Simulation summary

| compound | space group | system | experimental value | functional | remark | electron affinity [eV] |
|---|---|---|---|---|---|---|
| CrSBr (chromium sulfide bromide) | No. 59 | free-standing 2D crystal, 2-layer-thick film | - | HSE03 | - | 5.2 |
| Al2O3 (alumina) | No. 148 | (11-20) face, slab thickness = 9.7 Å | Al2O3 (phase not stated): electron affinity = 1.92 eV | PBE+D3(BJ) | - | 3.6 |
| anhydrite (CaSO4) | Cmcm | (001) surface, 10.5 Å film | - | r²SCAN+D3(BJ)-ATM | - | 1.1 |
| greenockite (cadmium sulfide) | - | (10-10) face, slab thickness = 3.6 Å | CdS (P63mc): electron affinity = 4.8 eV (single crystal, photoemission) | HSE06@PBE | - | 3.4 |
| MgO | Fm-3m | (001) surface, 6.3 Å film | MgO (Fm-3m): electron affinity = 1.2 eV | PBE | - | 1.7 |
| MgGeN2 (magnesium germanium nitride) | No. 156 | (11-20) face, slab thickness = 8.1 Å | - | HSE06 | - | 3.8 |
| alpha-quartz silica (0001) surface | No. 152 | slab thickness = 10.9 Å | SiO2 (phase not stated): electron affinity = 0.9 eV | HSE06@PBE | - | 4.1 |
| TlPbI3 | Cmcm | (110) surface, 8.7 Å film | - | r²SCAN | - | 3.3 |
| InN | F-43m | (110) surface, 10.7 Å film | InN (P63mc): electron affinity = 5.7 eV | PBEsol | - | 4.9 |
| InGaSe2 | No. 164 | free-standing 2D crystal, 3-layer-thick film | - | HSE06@PBE | doubtful | 4.3 |
| BiSb3Se3Te3 | - | neutral Se_Te (site 3 of 3) in a sheet, 20-atom supercell | - | r²SCAN+D4 | doubtful | 4.5 |
| MgHgSe2 (11-20) surface | No. 156 | slab thickness = 8.5 Å | - | LDA | - | 4.6 |
| Bi5SbSeTe8 | No. 8 | free-standing 2D crystal, 1L nanosheet | - | PBE+D3 | - | 4.3 |
| chalcopyrite BeSnAs2 (110) surface | - | slab thickness = 15.8 Å | - | RPBE | - | 4.2 |
| sellaite (magnesium fluoride) | - | (001) face, slab thickness = 7.7 Å | - | HSE06@PBE | - | 1.6 |
| Cd5STe4 (11-20) surface | No. 160 | slab thickness = 4.6 Å | - | PBE | - | 3.6 |